First-principles data

formula  symmetry  theory  result  experimental value
Ta2CuZn3  P63/mmc  DFT-r2SCAN  net magnetization 0.068 T; spin polarization P at the Fermi energy -41 %  -
tetragonal B2 Mn5 Si1  I4/mcm, No. 140  DFT-r2SCAN  net magnetization 1.39 T; spin polarization P at the Fermi energy 45 %  saturation moment per atom 0.7662 μB (polycrystal, 5 K, SQUID magnetometry)
orthorhombic Ca5 Mg2 Sr1  Immm, No. 71  DFT-r2SCAN  net magnetization 0.015 T; spin polarization P at the Fermi energy 7 %  -
orthorhombic Co1 Ni3  Pmmn, No. 59  DFT-r2SCAN  net magnetization 1.14 T; spin polarization P at the Fermi energy -73 %  Co0.25Ni0.75 (alloy, Fm-3m): saturation moment per atom 0.89 μB
monoclinic Li2 O8 P2 W1  P2_1/c, No. 14  r2SCAN+U  net magnetization 0.15 T  -
trigonal Mn2 O6 Y1  P-31m, No. 162  r2SCAN+U  net magnetization 0.57 T; spin polarization P at the Fermi energy 100 %  -
orthorhombic Ca1 Mn2 O6 Y1  Pmc2_1, No. 26  r2SCAN+U  net magnetization 0.75 T; spin polarization P at the Fermi energy 100 %  -
hexagonal Sc2 Si1  P-62m, No. 189  DFT-r2SCAN  net magnetization 0.37 T; spin polarization P at the Fermi energy 41 %  -